Simulation summary

DFT (LDA) run on N3 V1 Zr2 in Immm, orthorhombic, +0.5% [100] uniaxial strain finished: average DOS within approximately ±0.2 eV of the Fermi level = 0.534 states/eV per atom, spin polarization near E_F = 28.48 %, largest local magnetic moment (spin contribution) = 1.214 μ_B
DFT (LDA) run on Hg1 Ni1 Pt4 in P4/mmm, tetragonal, in the unit cell of Pt4NiZn finished: theoretical band gap E_g = 0.0 eV
DFT-PBEsol run on Ca1 Ge1 O8 Te2 in R-3m, rhombohedral finished: average DOS within approximately ±0.4 eV of the Fermi level = 0.223 states/eV per atom
DFT-PBEsol run on In2 P1 Sb1 in P-4m2, tetragonal, at a pressure of 1.5 GPa finished: theoretical band gap E_g = 0.0 eV
HSE06+D3 run on YbBr2 in P-3m1 finished: volume per atom = 32 A^3/atom; vs experiment: YbBr2 (Pnnm): volume = 33.46 Å³/atom (diffraction)
DFT-r2SCAN run on Ag2 Al3 Cu1 Mo2 in P4mm, tetragonal finished: second-order elastic constant C33 = 217.2 GPa, second-order elastic constant C44 = 67.22 GPa, VRH Poisson's ratio = 0.321
DFT-PBEsol run on Ba2 Cd1 Zn7 in P-4m2, tetragonal, -1% [110] uniaxial strain finished: average DOS within approximately ±0.2 eV of the Fermi level = 0.714 states/eV per atom, ΔE vs. the undeformed cell = 0.110 meV/atom, longitudinal stress in uniaxial tension (+) or compression (−) = -0.160 GPa
rev-vdW-DF2 run on Pt2 S3 Se3 Ta1 in Cm, monoclinic finished: volume per atom = 20 A^3/atom
DFT-r2SCAN run on Ba3 C3 N3 Rh1 in P63/m, hexagonal, at a pressure of 8 GPa finished: m_e* = 0.72 mₑ
DD-RSH-CAM run on C10H10Cl2HgN6O2 in P-1, at 4.5 GPa finished: theoretical band gap E_g = 4.6 eV
HISS run on C4 Cr4 Mo2 Nb1 Zr1 in I4mm, tetragonal, at a pressure of 5 GPa finished: average DOS within approximately ±0.4 eV of the Fermi level = 0.417 states/eV per atom
DFT-HSE06 run on As4 Mo1 Nb1 in P2/m, monoclinic, sheared by +1.5% between the [010] and [001] axes finished: average DOS within approximately ±0.4 eV of the Fermi level = 0.238 states/eV per atom, ΔE vs. the undeformed cell = 1.472 meV/atom, shear stress τ = 1.848 GPa